DFT results

Ca2Rh3As [R-3m, #166], (0001) biaxial strain, ε∥ = +1%, ε⊥ = 0 by PBEsol (remark: without LO-TO splitting) -> highest Γ-point phonon frequency 262 cm-1
Pd3AuInSn [P3m1] by PBEsol (remark: without LO-TO splitting) -> highest Γ-point phonon frequency 185 cm-1
B19 WIr [Pmma, #51], (010) in-plane biaxial strain of -2.25% by rVV10 (remark: without LO-TO splitting) -> highest Γ-point phonon frequency 200 cm-1
Ga2SbSe [P4/mmm, #123] by MACE-MPA-0 (machine-learned potential) (remark: without LO-TO splitting) -> highest Γ-point phonon frequency 138 cm-1
La3CoSn [Pm-3m, #221], (111) in-plane biaxial strain of +1.6% by HSE06 (remark: without LO-TO splitting) -> highest Γ-point phonon frequency 122 cm-1
TiOsGa2 [F-43m, #216] by BEEF-vdW (remark: without LO-TO splitting) -> highest Γ-point phonon frequency 235 cm-1
NbMnRuIr [F-43m, #216], (111) in-plane biaxial strain of +0.5% by r2SCAN (remark: without LO-TO splitting) -> highest Γ-point phonon frequency 236 cm-1
NbCu2 [Immm, #71] by PBEsol (remark: without LO-TO splitting) -> highest Γ-point phonon frequency 231 cm-1
CdY2O4 [Cmcm, #63] by r²SCAN+D3(BJ) (remark: without LO-TO splitting) -> highest Γ-point phonon frequency 576 cm-1
Li2GeSSe2 [Imm2, #44] by PET-OMat-S (machine-learned potential) (remark: without LO-TO splitting) -> highest Γ-point phonon frequency 350 cm-1
AgSn2 [I4/mcm, #140] by PET-OMAD-S (machine-learned potential) (remark: without LO-TO splitting) -> highest Γ-point phonon frequency 164 cm-1
HfZrZnIn [P4mm, #99] by HSE03 (remark: without LO-TO splitting) -> highest Γ-point phonon frequency 188 cm-1
Pb2AlNbO6 [Fm-3m, #225], applied [001]–[110] shear of +2.4% by PBEsol (remark: without LO-TO splitting) -> highest Γ-point phonon frequency 804 cm-1
Pb3Sn2Se2Te3 [Imm2, #44] by PBEsol (remark: without LO-TO splitting) -> highest Γ-point phonon frequency 135 cm-1
Be2CuInS4 [I-42m, #121] by PBEsol (remark: without LO-TO splitting) -> highest Γ-point phonon frequency 549 cm-1
CaO4Br2 [Ccce, #68], in the unit cell of SrO4Br2 by HSE06+D3 (remark: without LO-TO splitting) -> highest Γ-point phonon frequency 762 cm-1
AcInS2 [P21/m, #11] by PBEsol (remark: without LO-TO splitting) -> highest Γ-point phonon frequency 267 cm-1
hafnium digermanide [Fddd, #70], in the unit cell of TiGe2 by r2SCAN (remark: without LO-TO splitting) -> highest Γ-point phonon frequency 294 cm-1
BaSrPdGa [R3m, #160], at p = 2 GPa by PBEsol (remark: without LO-TO splitting) -> highest Γ-point phonon frequency 197 cm-1
W3Mo3Al2 [P-4m2] by PET-OMat-S (machine-learned potential) (remark: without LO-TO splitting) -> highest Γ-point phonon frequency 335 cm-1
Y2ScZn [P4mm] by HSE06 (remark: without LO-TO splitting) -> highest Γ-point phonon frequency 183 cm-1
Mo2Sn3Sb [Fmm2, #42] by r2SCAN (remark: without LO-TO splitting) -> highest Γ-point phonon frequency 223 cm-1
MnFe2CuN [P4/mmm, #123] by PBEsol (remark: without LO-TO splitting) -> highest Γ-point phonon frequency 635 cm-1
CuAlS2 [P63/mmc], -1.2% uniaxial strain along [11-20] by r²SCAN+D3(BJ)-ATM (remark: without LO-TO splitting) -> highest Γ-point phonon frequency 514 cm-1 [observed: unstrained CuAlS2 (I-42d): highest zone-centre phonon 446 cm⁻¹ (single crystal, 300 K, Raman scattering)]
CsRb5C2O6F2 [Pm, #6] by PBEsol (remark: without LO-TO splitting) -> highest Γ-point phonon frequency 1387 cm-1
HgIn4As4S [R3m, #160] by PBEsol (remark: without LO-TO splitting) -> highest Γ-point phonon frequency 300 cm-1
WTiRuNi [Pmmm] by PBEsol (remark: without LO-TO splitting) -> highest Γ-point phonon frequency 303 cm-1
Rb2AuF [R-3m, #166] by SevenNet-l3i5 (machine-learned potential) (remark: without LO-TO splitting) -> highest Γ-point phonon frequency 111 cm-1
Hf2SnS4Se2 [P-3m1, #164], applied [0001]–[1-100] shear of +1.8% by HSE06+D3 (remark: without LO-TO splitting) -> highest Γ-point phonon frequency 328 cm-1
Al5N2P2As [R3m, #160], -1% strain applied along the [1-100] axis by PET-OMat-S (machine-learned potential) (remark: without LO-TO splitting) -> highest Γ-point phonon frequency 689 cm-1
Pb2Fe2OS2F2 [I4/mmm, #139], in the unit cell of Ba2Fe2OS2F2 by PBEsol (remark: without LO-TO splitting) -> highest Γ-point phonon frequency 448 cm-1
ScIr2Ga [Fm-3m], +1% biaxial strain in the (110) plane by PBEsol (remark: without LO-TO splitting) -> highest Γ-point phonon frequency 288 cm-1